DFT results

rhombohedral NiAgAl2(11-20) surface (R-3m), film 4.2 angstroms in thickness
functional: PBEsol
average nearest-neighbor distance: 2.510 Å
film thickness (nucleus to nucleus): 2.906 Å
shortest interatomic distance: 2.364 Å

trigonal ordered Sn0.75Ge0.25Se2 (P-3m1), freestanding sheet, number of layers: 2
functional: PBE+D3(BJ)
average nearest-neighbor distance: 2.650 Å
out-of-plane distance between the outermost atoms: 9.176 Å
average layer-to-layer distance: 5.962 Å

monoclinic MgC4H4O4 (C2), neutral O vacancy (site 2 of 2), 26-atom host supercell, chemical potentials taken from the elemental phases
functional: PBE
remark: doubtful: it includes the strain energy of another functional's geometry
E_f: 4.7 eV

orthorhombic In2AlAsSb2 (Imm2)
functional: LDA
enthalpy of formation: -0.1 eV/atom

tetragonal Co2Ir2C (P4/mmm)
functional: LDA
net magnetic moment μ: 0.0 μ_B/atom

trigonal ordered W0.5Mo0.5N (P3m1), Cl substitutional on N (site 3 of 4), 1-in-16 replacement
functional: r²SCAN
N(E) within ~0.4 eV of EF: 0.416 states/eV per atom

monoclinic ordered Sb2Te1.25S1.75 (Pm)
functional: LDA
electron band mass: 0.27 m_0

rhombohedral ordered LiTa0.5Nb0.5O3 (R3), Zn substitutional on Li (site 1 of 2), 1-in-8 replacement
functional: PBE
unit-cell parameter a: 5.207 Å
unit-cell parameter c: 13.97 Å
average bond length at the dopant site (6 nearest neighbors): 2.193 Å
volumetric strain based on volume per atom: 0.767 %

low cristobalite (silica), (001) slab, film 8.8 angstroms in thickness
functional: vdW-DF-cx
calculated direct gap Eg,dir: 3.575 eV
lab value: bulk SiO2 (P42/mnm): optical gap = 8.75 eV (single crystal, 290 K, optical absorption threshold)

hexagonal diamond (carbon), (10-10) slab, slab thickness 10.8 Å, H-passivated
functional: PBE+D3(BJ)
E_vac − E_CBM: 0.9 eV

HgSO4 (Pmn21), (100) surface, 13.1 Å film
functional: PBE
valence band maximum below the vacuum level: 7.5 eV

hexagonal ordered WS1.5Se0.5 (P-6m2), neutral W vacancy (site 3 of 3), 36-atom host supercell, chemical potentials taken from the elemental phases
functional: PBE+D3(BJ)
E_f: 6.2 eV

GaTeCl (Pnnm), sheet, 1 layer
functional: PET-OMat-S+D3(BJ) (machine-learned potential)
energy of cleavage: 0.3 J/m2

rhombohedral Bi2AlRuO6 (R-3)
functional: PBE
largest single-site spin moment (m_max): 0.858 μ_B

tetragonal CeFeSi (P4/nmm)
functional: PBEsol
volume per atom: 18 Å³/atom

rhombohedral Li3AgPCl (R3m)
functional: WC
remark: doubtful: it includes the strain energy of another functional's geometry
enthalpy of formation: -0.7 eV/atom

monoclinic NiAl (nickel monoaluminide) (C2/m)
functional: PBEsol
N(E) within ~0.2 eV of EF: 0.515 states/eV per atom

trigonal SnPt2Se6 (P-3m1), neutral Se vacancy (site 1 of 3), 36-atom supercell
functional: r²SCAN
remark: doubtful: the average over energy may be far from the value at the Fermi level itself, and can even change the other way
N(E) within ~0.4 eV of EF: 0.202 states/eV per atom

rhombohedral Pb3CdS4(11-20) surface (R-3m), film 4.1 angstroms in thickness
functional: PBEsol
average nearest-neighbor distance: 2.626 Å
film thickness (nucleus to nucleus): 2.173 Å
shortest interatomic distance: 2.563 Å

AlAs (aluminum arsenide), (110) slab, film 6.1 angstroms in thickness
functional: PBEsol
surface energy per unit area: 0.9 J/m2

hexagonal MoFe3 (P63/mmc), neutral Mo vacancy, 24-atom supercell
functional: PBEsol
N(E) within ~0.4 eV of EF: 1.378 states/eV per atom
spin polarization around the Fermi energy: -11.45 %
total spin magnetic moment of the cell: 11.14 μ_B
largest single-site spin moment (m_max): 1.215 μ_B

NaMg4Sc (F-43m), Hf substituting for Sc, 1 in 4
functional: PBEsol
substitution energy E_sub: 1.3 eV

rhombohedral PbSnSeTe (R3m)
functional: PET-OMAD-S (machine-learned potential)
volume per atom: 30 Å³/atom

monoclinic HfTaSe2Te2 (Pm), freestanding sheet, 1 layer thick
functional: PBE
remark: doubtful
workfunction: 4.3 eV